DFT results

Calculations on 8H-silicon carbide ((10-10) biaxial strain, ε = +1.6%) with GFN1-xTB (tight binding) yield a calculated Eg of 2.0 eV. When unstrained SiC (8H, P63mc) is measured, the band gap is 2.86 eV (indirect, exciton gap). Calculations on Ca4CI4 [I4/mmm] with DFT-r2SCAN yield a calculated Eg of 0.3 eV. With DFT-PBE, we obtain for rutile MgF2 [P42/mnm] (+3% biaxial strain in the (001) plane, other dimensions held) a calculated Eg of 6.5 eV. As measured, unstrained MgF2 (P42/mnm) has a band gap of 12.2 eV. With PBE0@PBE, we obtain for ordered Cd0.5Zn0.5Se [P3m1] a calculated Eg of 2.3 eV. Experimentally, Cd0.5Zn0.5Se (alloy, F-43m) has a band gap of 2.1 eV (experimental value quoted from Adachi's 2009 compilation). With GW (G₀W₀@PBE), we obtain for α-SnSe [Pnma] (+2.25% uniaxial strain along [010]) a calculated Eg of 0.9 eV. In experiments on unstrained SnSe (orthorhombic GeS type, Pnma), the band gap is 0.9 eV. With DFT (LDA), we obtain for ordered ZnSe0.5Te0.5 [R3m] ([0001] axis strained uniaxially by +2%) a calculated Eg of 0.4 eV. Measurements on unstrained ZnSe0.5Te0.5 (alloy, F-43m) find a band gap of 2.12 eV. Calculations on Al3SbAs2 [P3m1] with GW (G₀W₀@PBE) yield a calculated Eg of 1.4 eV. Calculations on ordered Hf0.5Ti0.5O2 [Pnc2] ((001) biaxial strain, ε = +2.4%) with LAK yield a calculated Eg of 3.4 eV. Experiment gives Hf0.5Ti0.5O2 (orthorhombic, Pbcn) an optical gap of 3.42 eV (film, annealed, indirect allowed transition, XPS Hf:Ti 0.38:0.62, optical absorption). With LAK, we obtain for HfTaTi2Si4 [Pmmm] a calculated Eg of 0.0 eV. Calculations on ordered Zr0.75Ti0.25Zn2 [R3m] ([0001] axis strained uniaxially by +0.75%) with DFT-PBEsol yield a calculated Eg of 0.0 eV. With optB88-vdW, we obtain for Cs2Ge2Br3I3 [Cm] a calculated Eg of 0.6 eV. With PBE0@PBE, we obtain for ordered GeS0.5Se0.5 [Pmn21] ((010) biaxial strain, ε = +1.6%) a calculated Eg of 2.3 eV. Experimentally, unstrained GeS0.5Se0.5 (alloy, Pnma) has a band gap of 1.38 eV (polarised absorption and photoreflectance). Calculations on In5Bi3 [I4/mcm] with rSCAN yield a calculated Eg of 0.0 eV. Experimentally, In5Bi3 (I4/mcm) has a band gap of 0 eV (tetragonal, a metal, no gap). Calculations on tetragonal SrTiO3 [I4/mcm] (-3% biaxial strain in the (001) plane) with AM05+U yield a calculated Eg of 2.5 eV. Experiment gives unstrained SrTiO3 (perovskite, I4/mcm) a band gap of 3.22 eV (single crystal, 8 K, photoluminescence). With DFT-PBE, we obtain for disilicon dinitride oxide [Cmc21] ((001) biaxial strain, ε = -2%) a calculated Eg of 5.6 eV. With r2SCAN0, we obtain for Ga3PAs2 [Imm2] a calculated Eg of 2.8 eV.